At the hybrid DFT (HSE06) level, VF3 in Pm-3m (spins up-up-down-down) (remark: doubtful: the run may have ended in a false, metastable or unconverged electronic or spin state) shows a calculated electronic band gap of 2.4 eV.
At the DFT-PBEsol level, epsilon-Cu3Sn in Pmmn (+2.4% shear strain between [100] and [010]) shows a calculated electronic band gap of 0.0 eV. Experimentally, unstrained Cu3Sn (phase not stated) has a band gap of 0 eV (a metal, no gap).
According to SCAN+rVV10, Pd2AgSn in P4/mmm has a calculated electronic band gap of 0.0 eV.
At the WC level, PbHg3STe3 in Pmm2 shows a calculated electronic band gap of 0.5 eV.
At the B3PW91 level, C18H18Cl2N2O2 in P-1 shows a calculated electronic band gap of 4.3 eV.
At the PBEsol+SOC level, Li2ReBr6 in P-31m (remark: not the ground state) shows a calculated electronic band gap of 0.6 eV.
At the DFT (r2SCAN) level, SrPtSn2 in Cmcm shows a calculated electronic band gap of 0.0 eV.
According to DFT (r2SCAN), TaNbPd in P4/nmm ((001) in-plane biaxial strain of -1.5%) has a calculated electronic band gap of 0.0 eV.
At the rVV10 level, Mo3VS8 in P63/mmc shows a calculated electronic band gap of 0.0 eV.
According to HSE06+D3(BJ), S2I in C2/m has a calculated electronic band gap of 1.6 eV.
At the hybrid DFT (HSE06) level, Hg3SnSe2Br6 in C2/m shows a calculated electronic band gap of 2.3 eV.
According to r2SCANh, zinc(II) oxide (ZnO) in I4/m has a calculated electronic band gap of 2.4 eV. Experiment gives ZnO (P63mc) a band gap of 3.2 eV (bulk).
According to DFT-PBEsol, Sr2PtAl in R3m (+2.4% biaxial strain parallel to (0001), zero out-of-plane strain) has a calculated electronic band gap of 0.0 eV.
According to hybrid DFT (HSE06), pyrochlore Y2Mo2O7 ([001] axis strained uniaxially by +0.8%) has a calculated electronic band gap of 0.0 eV.
At the hybrid DFT (HSE06) level, GaAl6NAs6 in Cm ([100] axis strained uniaxially by -1.2%) shows a calculated electronic band gap of 1.1 eV.
According to DFT (r2SCAN), C6H6S6 in P21/c has a calculated electronic band gap of 2.7 eV.
At the DFT-PBEsol level, In3As2Sb in Immm ((001) in-plane biaxial strain of +2%) shows a calculated electronic band gap of 0.0 eV.
According to hybrid DFT (HSE06), Ba2IrAu in R3m (+2.4% biaxial strain in the (0001) plane) has a calculated electronic band gap of 0.0 eV.
At the HSE06+D3(BJ) level, SbP5 in Cm ((001) in-plane biaxial strain of -4.5%) shows a calculated electronic band gap of 0.0 eV.
According to DFT (r2SCAN), Cd6STe5 in P3m1 has a calculated electronic band gap of 0.8 eV.
At the hybrid DFT (HSE06) level, silver dimolybdate (Ag2Mo2O7) in P-1 shows a calculated electronic band gap of 3.5 eV. In the lab, it shows a band gap of 2.63 eV (diffuse reflectance).
According to hybrid DFT (HSE06), Li3AsO4 in P-43n has a calculated electronic band gap of 6.0 eV.
According to PBEsol+SOC, B2 ruthenium aluminide ((110) in-plane biaxial strain of +0.8%) has a calculated electronic band gap of 0.0 eV. Experiment gives unstrained RuAl (Pm-3m) a band gap of 0 eV (metallic, no gap).
At the DFT (r2SCAN) level, lithium cobaltate (LiCoO2) in P63/mmc shows a calculated electronic band gap of 1.8 eV.